[r2SCAN meta-GGA] CsTi6W6N15 in P-31m: total magnetic moment per atom = 0.0 μB/atom
[r2SCAN meta-GGA] Ge7As5 in Pbam: total magnetic moment per atom = 0.0 μB/atom
[HSE06 hybrid DFT] ZnAl3GeN5 in P21: total magnetic moment per atom = 0.0 μB/atom
[r2SCAN meta-GGA] Ta2NbC3 in Immm: total magnetic moment per atom = 0.0 μB/atom
[r2SCAN+U] Sr2FeScO5 in P21/c: total magnetic moment per atom = 0.0 μB/atom
[r2SCAN meta-GGA] Y5TaN6 in C2/m: total magnetic moment per atom = 0.0 μB/atom
[r2SCAN+U] 6H-BaFeO3 (remark: the magnetic order is undecided): total magnetic moment per atom = 0.0 μB/atom [experimental value: BaFeO3 (cubic perovskite, Pm-3m): saturation moment per atom 0.7 μB (powder, in a saturating field, magnetisation)]
[r2SCAN+rVV10] Mg3Sn2B4 in P-3m1: total magnetic moment per atom = 0.0 μB/atom
[r2SCAN meta-GGA] WCo7 in P-6m2: total magnetic moment per atom = 1.1 μB/atom
[r2SCAN+rVV10] Rb(HNO3)2(NO3) in P1: total magnetic moment per atom = 0.0 μB/atom
[HSE06 hybrid DFT] AgBe2InSe4 in I-4: total magnetic moment per atom = 0.0 μB/atom
[r2SCAN meta-GGA] LiFeIr3Al in Amm2: total magnetic moment per atom = 0.0 μB/atom
[r2SCAN meta-GGA] NaNi2InTe2 in P63/mmc: total magnetic moment per atom = 0.0 μB/atom
[r2SCAN+rVV10] K2Ba5F12 in P1: total magnetic moment per atom = 0.0 μB/atom
[r2SCAN meta-GGA] Li2BiSbO6 in Pnn2: total magnetic moment per atom = 0.0 μB/atom
[r2SCAN+rVV10] La4O4SeS2 in Amm2: total magnetic moment per atom = 0.0 μB/atom
[r2SCAN meta-GGA] CsTlTe in Pnma: total magnetic moment per atom = 0.0 μB/atom
[r2SCAN meta-GGA] PdGe2 in Fm-3m: total magnetic moment per atom = 0.0 μB/atom
[r2SCAN meta-GGA] PdGeO3 in Pnma: total magnetic moment per atom = 0.0 μB/atom
[r2SCAN meta-GGA] Ti4GaGe in Pmma (remark: the magnetic order is undecided): total magnetic moment per atom = 0.1 μB/atom
[HSE06 hybrid DFT] calcite-type chromium(III) borate: total magnetic moment per atom = 0.0 μB/atom
[HSEsol] GdAgHg7Cd3Te4Se8 in P1: total magnetic moment per atom = 0.3 μB/atom
[r2SCAN meta-GGA] CsBa7Sc4Nb4O24 in P-43m: total magnetic moment per atom = 0.0 μB/atom
[DFT (PBEsol)] Sc2RuSi2 in P4/mbm: total magnetic moment per atom = 0.0 μB/atom